NbZrHfN3 [Imm2] by GGA-PBE -> volume 11.5 Å³/atom
MgZnO2 [Cm], -1.5% biaxial strain in the (001) plane by GGA-PBEsol -> volume 11.7 Å³/atom
ZnMg2O3 [C2/m], biaxially strained by -3% in the (001) plane by PET-MAD-S 1.6+D3(BJ) (machine-learned potential) -> volume 8.9 Å³/atom
ordered GeSe0.25Te0.75 [P4/mmm] by r2SCAN meta-GGA -> volume 25.5 Å³/atom
GaCuS2 [P4/mmm], uniaxially strained by -2.4% along [001] by r2SCAN+rVV10 -> volume 15.3 Å³/atom; vs lab value: unstrained GaCuS2 (I-42d): volume 18.75 Å³/atom (diffraction)
CuKO [I4/mmm] by GGA-PBEsol -> volume 19.1 Å³/atom; vs lab value: volume 19.82 Å³/atom (diffraction)
GaAlIn2As4 [Pm], biaxially strained by +1.5% in the (010) plane by GGA-PBE -> volume 27.0 Å³/atom
HFeO2 [Cm] by MACE-MPA-0 (machine-learned potential) (remark: doubtful) -> volume 9.6 Å³/atom; vs lab value: HFeO2 (Cmc21): volume 9.31 Å³/atom (diffraction)
MgLiF3 [Pm-3m] by GGA-PBE -> volume 9.6 Å³/atom
Zn3Sn2CdO6 [Pmm2], under 6 GPa by PBE+D3(BJ) -> volume 12.4 Å³/atom
ordered Zr0.5Ti0.5Si [Pmmn] by DFT-LDA -> volume 15.9 Å³/atom
BaTeO4 [F-43m] by GGA-PBE -> volume 22.4 Å³/atom; vs lab value: BaTeO4 (P21/c): volume 16.71 Å³/atom (295 K, diffraction)
ZnSiN2 [P3m1], biaxially strained by +0.75% in the (0001) plane by LAK -> volume 10.9 Å³/atom
MnCdSe2 [Pm] by PET-OMat-S (machine-learned potential) -> volume 27.8 Å³/atom
Ti2Zr3Pb5O15 [R3m], biaxially strained by -1.2% in the (0001) plane by MACE-MPA-0 (machine-learned potential) -> volume 14.2 Å³/atom
InAlSb2 [P-4m2], at 8 GPa by r2SCAN+D3(BJ) -> volume 28.2 Å³/atom
tetragonal zircon BiVO4 [I41/amd], +1.2% uniaxial strain along [110] by DFT-LDA -> volume 14.1 Å³/atom; vs lab value: unstrained BiVO4 (I41/amd): volume 14.63 Å³/atom (diffraction)
Ni3RuGe2Si2 [Pm], biaxially strained by -3% in the (001) plane by GGA-PBE -> volume 13.1 Å³/atom
ordered WS0.25Se1.75 [P3m1] by PET-MAD-S 1.6+D3(BJ) (machine-learned potential) -> volume 20.4 Å³/atom
ReW3 [R-3m] by DFT-LDA -> volume 15.1 Å³/atom
BiAlNb [Cc] by PET-OMat-S (machine-learned potential) -> volume 22.2 Å³/atom
NbW2MoSi8 [Cmmm] by SCAN -> volume 13.6 Å³/atom
NiCo2RuSi8 [C2/m], biaxially strained by +1% in the (010) plane by GFN1-xTB (tight binding) -> volume 14.7 Å³/atom
TlAuO2 [R-3m] by PW91 -> volume 15.0 Å³/atom